Computed values

Crystal & Space group & Case & Theory & Result & measured \\
\hline
Sc4Mn2Pb5 & Ibam & - & DFT (PBE) & net moment 0.58 μB per atom & - \\
LaYAl2O6 & R32 & ε_biax = -2% in the (0001) plane & DFT (PBE) & lattice constant a 5.255 Å; lattice constant c 13.13 Å; density 5.993 g/cm³; mean distance to the nearest neighbour 1.980 Å; shortest distance from La to its first shell of neighbours 2.389 Å; longest distance from La to its first shell of neighbours 2.389 Å & - \\
Co2TlS2 & I4/mmm & - & DFT-LDA & net moment 0.28 μB per atom & net moment = 0.328 μB/atom (from the saturation magnetisation) \\
TaSSe & P63mc & - & DFT-LDA & theoretical band gap 0.00 eV & TaSSe (1T, P-3m1): band gap = 0 eV (a metal, no gap) \\